DFT results

With PET-OMAD-S (machine-learned potential), we obtain for delafossite GaCuO₂ (space group R3̄m) an incompressibility of 162 GPa. As measured, GaCuO2 (R-3m) has a bulk modulus of 202 GPa (delafossite, powder).

Calculations on B₂NP (space group I4̄2d) (+1.5% isotropic strain within the (110) plane) with HSE06@PBE yield a calculated min. direct gap of 3.288 eV.

With PET-OMAD-S (machine-learned potential), we obtain for ZrSiS (space group P4/nmm) a second-order elastic constant C44 of 78.53 GPa, a Hill-averaged Poisson ratio of 0.234, a longitudinal sound velocity v_l (polycrystalline) of 6.932 km s⁻¹, an isotropic aggregate V_S of 4.084 km s⁻¹ and a Debye temperature from elastic wave velocities of 528.6 K.

With r²SCAN, we obtain for PtK₂Br₄ (space group P4/mmm) (-2% isotropic strain within the (001) plane) a lattice constant a of 7.259 angstrom, a cell length c of 4.391 angstrom, a density of 4.256 g/cc, an average nearest-neighbor distance ⟨d_NN⟩ of 2.715 angstrom, a shortest center-to-vertex distance in the K coordination polyhedron of 3.379 angstrom and a largest K–ligand distance in the first coordination shell of 3.379 angstrom. Measurements on unstrained PtK2Br4 (P4/mmm) find a = 7.35, c = 4.326 Å (cell quoted from ICSD 6063).

Calculations on body-centered cubic Li with GGA-PBEsol yield a density of electronic states g(E) within roughly 0.2 eV on either side of the Fermi level of 0.483 states/eV per atom, an average Fermi velocity of 8.310 10⁵ m/s, a Hill shear modulus of 4.17 GPa, a Young's modulus (Voigt–Reuss–Hill average) of 11.33 GPa, a second-order elastic constant C11 of 14.43 GPa and a second-order elastic constant C12 of 12.90 GPa. In experiments on Li (Im-3m), the shear modulus is 4.24 GPa (bcc, 298 K), the Young's modulus is 11 GPa (bcc, 298 K), the C11 is 13.5 GPa (cubic, single crystal, 298 K, adiabatic) and the C12 is 11.44 GPa (bcc, single crystal, 298 K).

Calculations on rutile GeO₂ (space group P4₂/mnm) (-2.4% isotropic strain within the (001) plane) with PBEsol on HSE06 bands + spin-orbit coupling yield an isotropic average of the electron mobility at T = 300 K of 424.7 cm²/(V s), a mean mobility of electrons parallel to the strained plane at T = 300 K of 369.8 cm²/(V s) and an out-of-plane component of the electron mobility μ_n under in-plane strain (300 K) of 534.6 cm²/(V s).

Calculations on rock-salt CaS with GGA-PBEsol yield a calculated E_gap of 2.19 eV. In experiments on it, the band gap is 4.4 eV (indirect).

Calculations on wurtzite ZnS (+0.75% isotropic strain within the (0001) plane) with PET-OMat-S (machine-learned potential) yield a strain energy of 1.074 meV per atom and a half-trace of the in-plane stress tensor (compression negative) of 1.120 GPa.